First-principles data

rhombohedral Mg$_{2}$Pt$_{3}$O$_{8}$ [R$\bar{3}$m] | Boltzmann equation in r2SCAN | wave-like tunneling fraction of the lattice thermal conductivity at 300 K from the Boltzmann transport equation with r2SCAN: 1.63 % | lattice thermal conductivity anisotropy ratio κ$_{max}$/κ$_{min}$ at 300 K (BTE, r2SCAN): 2.21 | smallest principal value of the lattice thermal conductivity tensor at 300 K from the Boltzmann transport equation with r²SCAN: 11.73 W m⁻¹ K⁻¹ | average relative linewidth ⟨Γ/ω⟩ at 300 K from the r2SCAN phonon Boltzmann equation: 1.38 % | r²SCAN-calculated mean κ$_{ph}$ at 300 K: 21.2 W m⁻¹ K⁻¹
cubic AlSb [F$\bar{4}$3m] | Boltzmann equation in r2SCAN+rVV10 | wave-like tunneling fraction of the lattice thermal conductivity at 300 K from the Boltzmann transport equation with r2SCAN: 1.00 % | lattice thermal conductivity anisotropy ratio κ$_{max}$/κ$_{min}$ at 300 K (BTE, r2SCAN): 1.00 | smallest principal value of the lattice thermal conductivity tensor at 300 K from the Boltzmann transport equation with r²SCAN: 56.30 W m⁻¹ K⁻¹ | average relative linewidth ⟨Γ/ω⟩ at 300 K from the r2SCAN phonon Boltzmann equation: 0.20 % | κ$_{l}$,avg (300 K, phonon BTE, r2SCAN): 56.30 W m⁻¹ K⁻¹; vs experiment: thermal conductivity = 57 W/(m K) (zincblende, 298 K)
orthorhombic ordered Cd$_{0.5}$Zn$_{0.5}$Sb$_{0.5}$As$_{0.5}$ [Pca2$_{1}$] | Boltzmann equation in r2SCAN | wave-like tunneling fraction of the lattice thermal conductivity at 300 K from the Boltzmann transport equation with r2SCAN: 12.67 % | lattice thermal conductivity anisotropy ratio κ$_{max}$/κ$_{min}$ at 300 K (BTE, r2SCAN): 1.12 | smallest principal value of the lattice thermal conductivity tensor at 300 K from the Boltzmann transport equation with r²SCAN: 1.12 W m⁻¹ K⁻¹ | average relative linewidth ⟨Γ/ω⟩ at 300 K from the r2SCAN phonon Boltzmann equation: 5.00 % | κ$_{l}$,avg (300 K, phonon BTE, r2SCAN): 1.20 W m⁻¹ K⁻¹
tetragonal MgGaAlO$_{4}$ [P4$_{1}$22] | Boltzmann equation in r2SCAN | wave-like tunneling fraction of the lattice thermal conductivity at 300 K from the Boltzmann transport equation with r2SCAN: 3.65 % | lattice thermal conductivity anisotropy ratio κ$_{max}$/κ$_{min}$ at 300 K (BTE, r2SCAN): 1.13 | r2SCAN phonon thermal conductivity κ$_{ph}$ in the direction of poorest heat conduction at 300 K: 19.6 W m⁻¹ K⁻¹ | average relative linewidth ⟨Γ/ω⟩ at 300 K from the r2SCAN phonon Boltzmann equation: 1.15 % | κ$_{l}$,avg (300 K, phonon BTE, r2SCAN): 20.47 W m⁻¹ K⁻¹
Pb2GeTa4O13 [P21] | Boltzmann equation in r2SCAN | wave-like tunneling fraction of the lattice thermal conductivity at 300 K from the Boltzmann transport equation with r2SCAN: 44.54 % | lattice thermal conductivity anisotropy ratio κ$_{max}$/κ$_{min}$ at 300 K (BTE, r2SCAN): 1.22 | smallest principal value of the lattice thermal conductivity tensor at 300 K from the Boltzmann transport equation with r²SCAN: 1.36 W m⁻¹ K⁻¹ | mean phonon Γ/ω (r2SCAN, 300 K): 3.7 % | κ$_{l}$,avg (300 K, phonon BTE, r2SCAN): 1.49 W m⁻¹ K⁻¹
pyrite FeS2 [Pa-3] | Boltzmann equation in r2SCAN | wave-like tunneling fraction of the lattice thermal conductivity at 300 K from the Boltzmann transport equation with r2SCAN: 1.00 % | lattice thermal conductivity anisotropy ratio κ$_{max}$/κ$_{min}$ at 300 K (BTE, r2SCAN): 1.00 | smallest principal value of the lattice thermal conductivity tensor at 300 K from the Boltzmann transport equation with r²SCAN: 42.59 W m⁻¹ K⁻¹ | average relative linewidth ⟨Γ/ω⟩ at 300 K from the r2SCAN phonon Boltzmann equation: 0.20 % | r²SCAN-calculated mean κ$_{ph}$ at 300 K: 42.59 W m⁻¹ K⁻¹; vs experiment: thermal conductivity = 48 W/(m K) (300 K, steady-state longitudinal heat flow)
MgSi2P2Cl2 [R-3m] | Boltzmann equation in r2SCAN+rVV10 | wave-like tunneling fraction of the lattice thermal conductivity at 300 K from the Boltzmann transport equation with r2SCAN: 1.00 % | r2SCAN+rVV10 anisotropy ratio (max/min) of the lattice thermal conductivity at 300 K: 35.7 | smallest principal value of the lattice thermal conductivity tensor at 300 K from the Boltzmann transport equation with r²SCAN: 1.17 W m⁻¹ K⁻¹ | mode-averaged phonon linewidth normalized by frequency at 300 K in r2SCAN with van der Waals corrections: 1.1 % | κ$_{l}$,avg (300 K, phonon BTE, r2SCAN): 28.16 W m⁻¹ K⁻¹
monoclinic TaON [C2/m] | Boltzmann equation in r2SCAN | wave-like tunneling fraction of the lattice thermal conductivity at 300 K from the Boltzmann transport equation with r2SCAN: 4.31 % | lattice thermal conductivity anisotropy ratio κ$_{max}$/κ$_{min}$ at 300 K (BTE, r2SCAN): 1.84 | smallest principal value of the lattice thermal conductivity tensor at 300 K from the Boltzmann transport equation with r²SCAN: 6.68 W m⁻¹ K⁻¹ | mean phonon Γ/ω (r2SCAN, 300 K): 1.9 % | κ$_{l}$,avg (300 K, phonon BTE, r2SCAN): 8.63 W m⁻¹ K⁻¹
orthorhombic CaSnO$_{3}$ [Pnma] | Boltzmann equation in r2SCAN | wave-like tunneling fraction of the lattice thermal conductivity at 300 K from the Boltzmann transport equation with r2SCAN: 7.85 % | lattice thermal conductivity anisotropy ratio κ$_{max}$/κ$_{min}$ at 300 K (BTE, r2SCAN): 1.07 | r2SCAN phonon thermal conductivity κ$_{ph}$ in the direction of poorest heat conduction at 300 K: 6.60 W m⁻¹ K⁻¹ | average relative linewidth ⟨Γ/ω⟩ at 300 K from the r2SCAN phonon Boltzmann equation: 1.96 % | κ$_{l}$,avg (300 K, phonon BTE, r2SCAN): 6.84 W m⁻¹ K⁻¹; vs experiment: thermal conductivity = 0.03 W/(cm K) (337.4 K, specimen density 5.08 g/cm3, 0.57% water absorption, second run)
orthorhombic TmCoH$_{3}$ [Cmcm] | Boltzmann equation in r2SCAN | wave-like tunneling fraction of the lattice thermal conductivity at 300 K from the Boltzmann transport equation with r2SCAN: 1.00 % | ratio of the largest to the smallest principal lattice thermal conductivity at 300 K calculated with r2SCAN: 1.6 | mean phonon Γ/ω (r2SCAN, 300 K): 1.4 %
rhombohedral ordered Cd$_{0.5}$Zn$_{0.5}$Te$_{0.5}$Se$_{0.5}$ [R3m] | Boltzmann equation in r2SCAN+rVV10 | wave-like tunneling fraction of the lattice thermal conductivity at 300 K from the Boltzmann transport equation with r2SCAN: 1.06 % | lattice thermal conductivity anisotropy ratio κ$_{max}$/κ$_{min}$ at 300 K (BTE, r2SCAN): 1.13 | smallest principal value of the lattice thermal conductivity tensor at 300 K from the Boltzmann transport equation with r²SCAN: 6.23 W m⁻¹ K⁻¹ | mode-averaged phonon linewidth normalized by frequency at 300 K in r2SCAN with van der Waals corrections: 1.9 % | κ$_{l}$,avg (300 K, phonon BTE, r2SCAN): 6.76 W m⁻¹ K⁻¹
tetragonal Mg$_{3}$Bi$_{2}$ [P4$_{2}$/nmc] | Boltzmann equation in r2SCAN | wave-like tunneling fraction of the lattice thermal conductivity at 300 K from the Boltzmann transport equation with r2SCAN: 4.54 % | lattice thermal conductivity anisotropy ratio κ$_{max}$/κ$_{min}$ at 300 K (BTE, r2SCAN): 2.83 | smallest principal value of the lattice thermal conductivity tensor at 300 K from the Boltzmann transport equation with r²SCAN: 1.10 W m⁻¹ K⁻¹ | average relative linewidth ⟨Γ/ω⟩ at 300 K from the r2SCAN phonon Boltzmann equation: 2.30 % | κ$_{l}$,avg (300 K, phonon BTE, r2SCAN): 2.44 W m⁻¹ K⁻¹; vs experiment: Mg3Bi2 (P-3m1): thermal conductivity = 2.36 W/(m K) (in the basal plane, 300 K, less the electrons' part, PPMS thermal transport)
LaTa2O5N [P21] | Boltzmann equation in r2SCAN | wave-like tunneling fraction of the lattice thermal conductivity at 300 K from the Boltzmann transport equation with r2SCAN: 10.31 % | lattice thermal conductivity anisotropy ratio κ$_{max}$/κ$_{min}$ at 300 K (BTE, r2SCAN): 1.78 | smallest principal value of the lattice thermal conductivity tensor at 300 K from the Boltzmann transport equation with r²SCAN: 4.24 W m⁻¹ K⁻¹ | mean phonon Γ/ω (r2SCAN, 300 K): 1.8 % | κ$_{l}$,avg (300 K, phonon BTE, r2SCAN): 5.64 W m⁻¹ K⁻¹
tetragonal Sc$_{2}$WO$_{6}$ [P4$_{2}$/mnm] | Boltzmann equation in r2SCAN | wave-like tunneling fraction of the lattice thermal conductivity at 300 K from the Boltzmann transport equation with r2SCAN: 6.18 % | lattice thermal conductivity anisotropy ratio κ$_{max}$/κ$_{min}$ at 300 K (BTE, r2SCAN): 1.10 | smallest principal value of the lattice thermal conductivity tensor at 300 K from the Boltzmann transport equation with r²SCAN: 9.48 W m⁻¹ K⁻¹ | average relative linewidth ⟨Γ/ω⟩ at 300 K from the r2SCAN phonon Boltzmann equation: 2.30 % | r²SCAN-calculated mean κ$_{ph}$ at 300 K: 10.13 W m⁻¹ K⁻¹
Cu2ZnSiS4 [Pc] | Boltzmann equation in r2SCAN | wave-like tunneling fraction of the lattice thermal conductivity at 300 K from the Boltzmann transport equation with r2SCAN: 2.00 % | lattice thermal conductivity anisotropy ratio κ$_{max}$/κ$_{min}$ at 300 K (BTE, r2SCAN): 1.18 | smallest principal value of the lattice thermal conductivity tensor at 300 K from the Boltzmann transport equation with r²SCAN: 5.69 W m⁻¹ K⁻¹ | average relative linewidth ⟨Γ/ω⟩ at 300 K from the r2SCAN phonon Boltzmann equation: 2.60 % | r²SCAN-calculated mean κ$_{ph}$ at 300 K: 6.09 W m⁻¹ K⁻¹
monoclinic FePS$_{3}$ [C2/m] | Boltzmann equation in r2SCAN+rVV10 | wave-like tunneling fraction of the lattice thermal conductivity at 300 K from the Boltzmann transport equation with r2SCAN: 7.96 % | average relative linewidth ⟨Γ/ω⟩ at 300 K from the r2SCAN phonon Boltzmann equation: 3.79 %
GdLu3O6 [Ibca] | Boltzmann equation in r2SCAN | wave-like tunneling fraction of the lattice thermal conductivity at 300 K from the Boltzmann transport equation with r2SCAN: 5.15 % | average relative linewidth ⟨Γ/ω⟩ at 300 K from the r2SCAN phonon Boltzmann equation: 1.43 %
monoclinic Ca$_{4}$HoO(BO$_{3}$)$_{3}$ [Cm] | Boltzmann equation in r2SCAN | wave-like tunneling fraction of the lattice thermal conductivity at 300 K from the Boltzmann transport equation with r2SCAN: 34.00 % | ratio of the largest to the smallest principal lattice thermal conductivity at 300 K calculated with r2SCAN: 1.4 | r2SCAN phonon thermal conductivity κ$_{ph}$ in the direction of poorest heat conduction at 300 K: 1.44 W m⁻¹ K⁻¹ | mean phonon Γ/ω (r2SCAN, 300 K): 5.7 % | κ$_{l}$,avg (300 K, phonon BTE, r2SCAN): 1.66 W m⁻¹ K⁻¹
cubic NiS$_{2}$ | Boltzmann equation in r2SCAN | wave-like tunneling fraction of the lattice thermal conductivity at 300 K from the Boltzmann transport equation with r2SCAN: 1.58 % | mean phonon Γ/ω (r2SCAN, 300 K): 0.9 %
triclinic Cu$_{2}$AgSnP$_{7}$ [P$\bar{1}$] | Boltzmann equation in r2SCAN | wave-like tunneling fraction of the lattice thermal conductivity at 300 K from the Boltzmann transport equation with r2SCAN: 9.17 % | lattice thermal conductivity anisotropy ratio κ$_{max}$/κ$_{min}$ at 300 K (BTE, r2SCAN): 1.29 | smallest principal value of the lattice thermal conductivity tensor at 300 K from the Boltzmann transport equation with r²SCAN: 1.54 W m⁻¹ K⁻¹ | average relative linewidth ⟨Γ/ω⟩ at 300 K from the r2SCAN phonon Boltzmann equation: 1.99 % | κ$_{l}$,avg (300 K, phonon BTE, r2SCAN): 1.76 W m⁻¹ K⁻¹
trigonal In$_{2}$Ga$_{3}$O$_{6}$N [P3m1] | Boltzmann equation in r2SCAN | wave-like tunneling fraction of the lattice thermal conductivity at 300 K from the Boltzmann transport equation with r2SCAN: 2.37 % | lattice thermal conductivity anisotropy ratio κ$_{max}$/κ$_{min}$ at 300 K (BTE, r2SCAN): 1.66 | smallest principal value of the lattice thermal conductivity tensor at 300 K from the Boltzmann transport equation with r²SCAN: 13.31 W m⁻¹ K⁻¹ | average relative linewidth ⟨Γ/ω⟩ at 300 K from the r2SCAN phonon Boltzmann equation: 1.37 % | r²SCAN-calculated mean κ$_{ph}$ at 300 K: 19.1 W m⁻¹ K⁻¹
monoclinic Y$_{2}$Si$_{2}$O$_{7}$ [P2$_{1}$/m] | Boltzmann equation in r2SCAN | wave-like tunneling fraction of the lattice thermal conductivity at 300 K from the Boltzmann transport equation with r2SCAN: 4.64 % | ratio of the largest to the smallest principal lattice thermal conductivity at 300 K calculated with r2SCAN: 1.2 | r2SCAN phonon thermal conductivity κ$_{ph}$ in the direction of poorest heat conduction at 300 K: 6.99 W m⁻¹ K⁻¹ | mean phonon Γ/ω (r2SCAN, 300 K): 1.5 % | κ$_{l}$,avg (300 K, phonon BTE, r2SCAN): 7.44 W m⁻¹ K⁻¹; vs experiment: Y2Si2O7 (C2/m): thermal conductivity = 6.3 W/(m K) (polycrystal, 295 K, steady-state thermoreflectance)
Sr3LuBi3 [Pnma] | Boltzmann equation in r2SCAN+rVV10 | wave-like tunneling fraction of the lattice thermal conductivity at 300 K from the Boltzmann transport equation with r2SCAN: 11.16 % | lattice thermal conductivity anisotropy ratio κ$_{max}$/κ$_{min}$ at 300 K (BTE, r2SCAN): 1.48 | smallest principal value of the lattice thermal conductivity tensor at 300 K from the Boltzmann transport equation with r²SCAN: 0.77 W m⁻¹ K⁻¹ | average relative linewidth ⟨Γ/ω⟩ at 300 K from the r2SCAN phonon Boltzmann equation: 1.75 % | κ$_{l}$,avg (300 K, phonon BTE, r2SCAN): 0.89 W m⁻¹ K⁻¹
monoclinic PtSnO$_{4}$ [P2/c] | Boltzmann equation in r2SCAN | wave-like tunneling fraction of the lattice thermal conductivity at 300 K from the Boltzmann transport equation with r2SCAN: 0.53 % | lattice thermal conductivity anisotropy ratio κ$_{max}$/κ$_{min}$ at 300 K (BTE, r2SCAN): 1.53 | smallest principal value of the lattice thermal conductivity tensor at 300 K from the Boltzmann transport equation with r²SCAN: 28.46 W m⁻¹ K⁻¹ | average relative linewidth ⟨Γ/ω⟩ at 300 K from the r2SCAN phonon Boltzmann equation: 0.57 % | r²SCAN-calculated mean κ$_{ph}$ at 300 K: 34.3 W m⁻¹ K⁻¹
monoclinic Al$_{4}$Rh$_{2}$O$_{9}$ [C2/m] | Boltzmann equation in r2SCAN | wave-like tunneling fraction of the lattice thermal conductivity at 300 K from the Boltzmann transport equation with r2SCAN: 2.54 % | lattice thermal conductivity anisotropy ratio κ$_{max}$/κ$_{min}$ at 300 K (BTE, r2SCAN): 2.32 | smallest principal value of the lattice thermal conductivity tensor at 300 K from the Boltzmann transport equation with r²SCAN: 17.51 W m⁻¹ K⁻¹ | average relative linewidth ⟨Γ/ω⟩ at 300 K from the r2SCAN phonon Boltzmann equation: 0.70 % | r²SCAN-calculated mean κ$_{ph}$ at 300 K: 28.7 W m⁻¹ K⁻¹
monoclinic ScSbO$_{4}$ [P2/c] | Boltzmann equation in r2SCAN | wave-like tunneling fraction of the lattice thermal conductivity at 300 K from the Boltzmann transport equation with r2SCAN: 2.07 % | lattice thermal conductivity anisotropy ratio κ$_{max}$/κ$_{min}$ at 300 K (BTE, r2SCAN): 1.24 | smallest principal value of the lattice thermal conductivity tensor at 300 K from the Boltzmann transport equation with r²SCAN: 14.57 W m⁻¹ K⁻¹ | average relative linewidth ⟨Γ/ω⟩ at 300 K from the r2SCAN phonon Boltzmann equation: 1.01 % | κ$_{l}$,avg (300 K, phonon BTE, r2SCAN): 15.88 W m⁻¹ K⁻¹
monoclinic K$_{6}$NaGeVO$_{8}$ [P2$_{1}$] | Boltzmann equation in r2SCAN | wave-like tunneling fraction of the lattice thermal conductivity at 300 K from the Boltzmann transport equation with r2SCAN: 53.12 % | lattice thermal conductivity anisotropy ratio κ$_{max}$/κ$_{min}$ at 300 K (BTE, r2SCAN): 1.37 | smallest principal value of the lattice thermal conductivity tensor at 300 K from the Boltzmann transport equation with r²SCAN: 0.62 W m⁻¹ K⁻¹ | average relative linewidth ⟨Γ/ω⟩ at 300 K from the r2SCAN phonon Boltzmann equation: 7.03 % | r²SCAN-calculated mean κ$_{ph}$ at 300 K: 0.77 W m⁻¹ K⁻¹
FeAlN2 [P-4m2] | Boltzmann equation in r2SCAN | wave-like tunneling fraction of the lattice thermal conductivity at 300 K from the Boltzmann transport equation with r2SCAN: 0.11 % | average relative linewidth ⟨Γ/ω⟩ at 300 K from the r2SCAN phonon Boltzmann equation: 0.31 %
orthorhombic CaSn$_{2}$O$_{5}$ [Cmcm] | Boltzmann equation in r2SCAN | wave-like tunneling fraction of the lattice thermal conductivity at 300 K from the Boltzmann transport equation with r2SCAN: 8.16 % | lattice thermal conductivity anisotropy ratio κ$_{max}$/κ$_{min}$ at 300 K (BTE, r2SCAN): 1.23 | smallest principal value of the lattice thermal conductivity tensor at 300 K from the Boltzmann transport equation with r²SCAN: 4.29 W m⁻¹ K⁻¹ | average relative linewidth ⟨Γ/ω⟩ at 300 K from the r2SCAN phonon Boltzmann equation: 3.15 % | κ$_{l}$,avg (300 K, phonon BTE, r2SCAN): 4.67 W m⁻¹ K⁻¹ | r2SCAN orientationally averaged lattice thermal conductivity κ$_{lat}$ for 20 nm grains at 300 K: 2.7 W m⁻¹ K⁻¹
TlSbO3 [P6322] | Boltzmann equation in r2SCAN+rVV10 | wave-like tunneling fraction of the lattice thermal conductivity at 300 K from the Boltzmann transport equation with r2SCAN: 6.00 % | r2SCAN+rVV10 anisotropy ratio (max/min) of the lattice thermal conductivity at 300 K: 7.3 | smallest principal value of the lattice thermal conductivity tensor at 300 K from the Boltzmann transport equation with r²SCAN: 0.63 W m⁻¹ K⁻¹ | mode-averaged phonon linewidth normalized by frequency at 300 K in r2SCAN with van der Waals corrections: 1.5 % | κ$_{l}$,avg (300 K, phonon BTE, r2SCAN): 3.27 W m⁻¹ K⁻¹
4H-SiC | Boltzmann equation in r2SCAN | wave-like tunneling fraction of the lattice thermal conductivity at 300 K from the Boltzmann transport equation with r2SCAN: 0.08 % | ratio of the largest to the smallest principal lattice thermal conductivity at 300 K calculated with r2SCAN: 1.3 | r2SCAN phonon thermal conductivity κ$_{ph}$ in the direction of poorest heat conduction at 300 K: 341.58 W m⁻¹ K⁻¹ | mean phonon Γ/ω (r2SCAN, 300 K): 0.1 % | κ$_{l}$,avg (300 K, phonon BTE, r2SCAN): 400.20 W m⁻¹ K⁻¹; vs experiment: thermal conductivity = 4.9 W/(cm K) (4H, 300 K)
tetragonal InO [I4/mmm] | Boltzmann equation in r2SCAN | wave-like tunneling fraction of the lattice thermal conductivity at 300 K from the Boltzmann transport equation with r2SCAN: 1.23 % | lattice thermal conductivity anisotropy ratio κ$_{max}$/κ$_{min}$ at 300 K (BTE, r2SCAN): 1.24 | smallest principal value of the lattice thermal conductivity tensor at 300 K from the Boltzmann transport equation with r²SCAN: 20.37 W m⁻¹ K⁻¹ | average relative linewidth ⟨Γ/ω⟩ at 300 K from the r2SCAN phonon Boltzmann equation: 1.85 % | κ$_{l}$,avg (300 K, phonon BTE, r2SCAN): 23.56 W m⁻¹ K⁻¹